Simulation summary

1. orthorhombic Ga2AlN3 (Cmc2_1), neutral Al_{Ga} center (site 2 of 2), supercell of 24 atoms: HSE06@PBE calculated maximum gap around the Fermi energy 4.087 eV, calculated electronic gap between occupied and empty levels 4.087 eV [experimental value: Ga2AlN3 (alloy, P63mc): band gap 4.09 eV (film, photoluminescence peak)]
2. tetragonal ordered In0.25Ga0.25Al0.5N (P-42m), neutral Ga_{In} center, supercell of 32 atoms: HSE06@PBE calculated maximum gap around the Fermi energy 3.182 eV, calculated electronic gap between occupied and empty levels 3.182 eV
3. CdI2, S substituting for I in a sheet, under +1% of biaxial strain in its plane, 7.14% S: DFT (LDA) calculated maximum gap around the Fermi energy 2.366 eV, calculated electronic gap between occupied and empty levels 0.130 eV
4. monoclinic Hf2ZrSnS8 (P2/m): HSEsol calculated maximum gap around the Fermi energy 0.631 eV, calculated electronic gap between occupied and empty levels 0.631 eV
5. MoS2, neutral V_{Mo} center in a sheet, with -2.4% equibiaxial in-plane strain applied to a 36-atom cell: DFT-PBE calculated maximum gap around the Fermi energy 0.975 eV, calculated electronic gap between occupied and empty levels 0.164 eV
6. Hf3Ge3N8 (Imm2): DFT-HSE06 calculated maximum gap around the Fermi energy 1.980 eV, calculated electronic gap between occupied and empty levels 1.980 eV
7. orthorhombic MgSiN2 (Pna21): DFT (LDA) calculated maximum gap around the Fermi energy 4.145 eV, calculated electronic gap between occupied and empty levels 4.145 eV [experimental value: band gap 5.6 eV (wurtzite-type superstructure, orthorhombic, powder, X-ray absorption and emission spectroscopy)]
8. 2H-SnS2, Se_{S} center, 1 out of 18: optB88-vdW calculated maximum gap around the Fermi energy 1.249 eV, calculated electronic gap between occupied and empty levels 1.249 eV [experimental value: undoped SnS2 (P-3m1): band gap 2.28 eV (single crystal, XPS and inverse photoemission)]
9. SiO2 (P1), Ge substituting for Si (site 1 of 4), 1 in 8: HSE06@PBE calculated maximum gap around the Fermi energy 7.151 eV, calculated electronic gap between occupied and empty levels 7.151 eV [experimental value: undoped SiO2 (amorphous, fused silica): band gap 8.9 eV]
10. SrCaTi2O6 (I-42m): DFT-PBEsol calculated maximum gap around the Fermi energy 2.216 eV, calculated electronic gap between occupied and empty levels 2.216 eV
11. CsKPdBr4 (Pmmm): B3LYP (remark: doubtful) calculated maximum gap around the Fermi energy 3.070 eV
12. monoclinic ordered Ge1.5Si1.5N4 (C2), neutral V_{N} center (site 3 of 4), supercell of 28 atoms: HSE06@PBE calculated maximum gap around the Fermi energy 1.665 eV, calculated electronic gap between occupied and empty levels 0.997 eV, total spin magnetic moment of the cell 1 μB, highest spin moment of any atom 0.195 μB
13. tetragonal Ba2PbTiO6 (P4mm), neutral V_{O} center (6-fold site), supercell of 40 atoms: DFT-HSE06 calculated maximum gap around the Fermi energy 2.027 eV, calculated electronic gap between occupied and empty levels 2.027 eV
14. orthorhombic ordered GeS0.5Se0.5 (Pmn2_1), Li_{Ge} center (next to 3 S), x_Li = 6.25%: vdW-DF-C09 calculated maximum gap around the Fermi energy 1.034 eV, calculated electronic gap between occupied and empty levels 0.000 eV [experimental value: undoped GeS0.5Se0.5 (alloy, Pnma): band gap 1.28 eV (optical absorption)]
15. tetragonal Ba4Zr3SnO12 (P4/mmm), neutral V_{Zr} center (site 1 of 2), supercell of 40 atoms: DFT-HSE06 calculated maximum gap around the Fermi energy 2.299 eV, calculated electronic gap between occupied and empty levels 0.000 eV, total spin magnetic moment of the cell 4 μB, highest spin moment of any atom 0.636 μB
16. orthorhombic ordered W0.25Mo0.75S2 (Pmm2): rev-vdW-DF2 calculated maximum gap around the Fermi energy 0.740 eV, calculated electronic gap between occupied and empty levels 0.740 eV
17. rhombohedral KO3Br (R3m), neutral Br_{i} center, supercell of 45 atoms: vdW-DF-cx calculated maximum gap around the Fermi energy 2.794 eV, calculated electronic gap between occupied and empty levels 0.703 eV
18. hexagonal Tl3Cl2I (P-6m2), neutral V_{I} center, supercell of 24 atoms: DFT-HSE06 calculated maximum gap around the Fermi energy 2.414 eV, calculated electronic gap between occupied and empty levels 0.000 eV
19. monoclinic BiSb3SeTe5 (Cm): HSEsol calculated maximum gap around the Fermi energy 0.315 eV, calculated electronic gap between occupied and empty levels 0.315 eV
20. SnSi4Ge5 (Cm), neutral Si-on-Ge antisite (site 3 of 5), 30-atom cell: GFN1-xTB (tight binding) calculated maximum gap around the Fermi energy 0.338 eV, calculated electronic gap between occupied and empty levels 0.338 eV
21. cubic GeHfO4 (F-43m): DFT-HSE06 calculated maximum gap around the Fermi energy 6.157 eV, calculated electronic gap between occupied and empty levels 6.157 eV
22. trigonal InSc3Al2N6 (P3m1): DFT (LDA) calculated maximum gap around the Fermi energy 1.807 eV, calculated electronic gap between occupied and empty levels 1.807 eV
23. rhombohedral CuCrS2 (R3m), neutral V_{S} center (6-fold site), supercell of 28 atoms: DFT-PBEsol (remark: doubtful) calculated maximum gap around the Fermi energy 0.256 eV, calculated electronic gap between occupied and empty levels 0.256 eV [experimental value: CuCrS2 (R3m): band gap 0.83 eV (nanostructure, UV-vis-NIR absorption)]
24. Sc2InAlN4 (R-3m): DFT-PBE calculated maximum gap around the Fermi energy 1.372 eV, calculated electronic gap between occupied and empty levels 1.372 eV